First-principles data

Crystal & Space group & System & Functional & Remark & Result & measured \\
\hline
Ni(NH2SO3)2·4H2O & P-1, No. 2 & - & r2SCAN+rVV10 & - & mean atomic volume 8.7 Å^3/atom & - \\
RuSF2 & Pc, No. 7 & - & r2SCAN+rVV10 & - & theoretical VBM–CBM gap 0.00 eV & - \\
SnOS & P21/c & - & r2SCAN+rVV10 & - & calculated density 5.18 g/cm^3; decomposition energy (negative if stable) 140 meV per atom; atomization energy per atom 4.23 eV atom⁻¹ & SnOS (phase not stated): density = 5.31 g/cm³ (experimental, not X-ray) \\
Hf2SiN4 & P21/c & - & r²SCAN & - & theoretical VBM–CBM gap 2.39 eV & - \\
GaGe & F-43m, No. 216 & spin-unpolarized & r2SCAN+rVV10 & - & calculated density 5.14 g/cm^3; atomization energy per atom 3.36 eV atom⁻¹; total density of states (TDOS) at EF 0.545 per eV per atom & - \\
RbFeO2 & P212121 & - & r2SCAN+U & - & mean atomic volume 16.9 Å^3/atom & RbFeO2 (Pbca): volume = 16.86 Å³/atom (298 K, diffraction) \\
HfCo2Bi & Pmma, No. 51 & - & r2SCAN+rVV10 & the magnetic order is undecided & net magnetization 0.58 μB per atom & - \\
NiPd4Cu3 & Im-3m, No. 229 & - & r²SCAN & - & mean atomic volume 13.2 Å^3/atom & - \\
DyZr3N2 & C2/c, No. 15 & - & r²SCAN & 4f moments left out & net magnetization 0.00 μB per atom & - \\
C6H2O2N4Se9S2 & C2, No. 5 & (10-1) surface plane & r2SCAN+rVV10 & perhaps lowered by a distortion & surface energy σ 0.19 J m⁻² & - \\
Ba3RuO5 & P21/m, No. 11 & - & r²SCAN & - & calculated density 6.47 g/cm^3; decomposition energy (negative if stable) 38 meV per atom; atomization energy per atom 5.32 eV atom⁻¹; total density of states (TDOS) at EF 0.23 per eV per atom & - \\
Sn24Si11P & P-3, No. 147 & spin-unpolarized & r²SCAN & - & mean atomic volume 29.6 Å^3/atom & - \\
FeCoP & Pnma & (112) surface & r²SCAN & - & surface energy σ 1.68 J m⁻² & - \\
potassium gallium hydride & Pnma, No. 62 & - & HSE06 & - & theoretical VBM–CBM gap 6.24 eV & - \\
LaTa2NbN6 & P21/c & - & HSE06 & - & net magnetization 0.00 μB per atom & - \\
La2Co3NiB4 & C222 & - & r²SCAN & - & shear modulus G 86 GPa; elastic modulus (E) 216 GPa & - \\